* γ-Ni$_{2}$SiO$_{4}$: hybrid DFT (HSE06) lattice parameter a 8.046 Å; vs observed: a = 8.044 Å (single crystal, 296 K, single-crystal X-ray diffraction at 23 C)
* KEuSiS$_{4}$ (P2$_{1}$): rev-vdW-DF2 lattice parameter a 6.522 Å, unit-cell parameter b 6.522 Å, c-axis length 8.595 Å, lattice parameter β 108.04 °
* bromargyrite (AgBr): HSE06+D3 lattice parameter a 5.705 Å; vs observed: a = 5.77 Å (fcc)
* LiGdF4 (I41/a): RPBE lattice parameter a 5.371 Å, c-axis length 11.213 Å
* Pb3Bi2S6 (Cmcm): RPBE (remark: it relaxed far from the starting structure) lattice parameter a 4.187 Å, unit-cell parameter b 13.942 Å, c-axis length 21.210 Å; vs observed: a = 4.09, b = 13.58, c = 20.51 Å (diffraction, on the paper's own axes)
* HfAg (P4/nmm): PBE0 lattice parameter a 3.441 Å, c-axis length 6.626 Å
* CaMgSi (Pnma): LAK lattice parameter a 7.446 Å, unit-cell parameter b 4.419 Å, c-axis length 8.227 Å; vs observed: a = 7.475, b = 4.427, c = 8.315 Å (296 K, diffraction, on the paper's own axes)
* HoVO$_{4}$ (I4$_{1}$/amd): SCAN lattice parameter a 7.058 Å, c-axis length 6.243 Å; vs observed: a = 7.122, c = 6.289 Å (tetragonal zircon type, 300 K, powder XRD)
* kesterite Cu$_{2}$ZnGeSe$_{4}$: DFT-PBE lattice parameter a 5.669 Å, c-axis length 11.266 Å; vs observed: a = 5.608, c = 11.037 Å
* 1T-TiS$_{2}$: r2SCAN-L lattice parameter a 3.420 Å, c-axis length 5.935 Å; vs observed: a = 3.405, c = 5.687 Å (CdI2 type)
* orthorhombic SrPbO$_{3}$ (Pnma): DFT (r2SCAN) lattice parameter a 6.013 Å, unit-cell parameter b 8.355 Å, c-axis length 5.876 Å; vs observed: a = 5.952 Å (14 K, powder XRD, on the paper's own axes)
* orthorhombic SiSe$_{2}$: DFT (r2SCAN) lattice parameter a 6.247 Å, unit-cell parameter b 9.992 Å, c-axis length 5.876 Å; vs observed: a = 5.998 Å (structure determination, on the paper's own axes)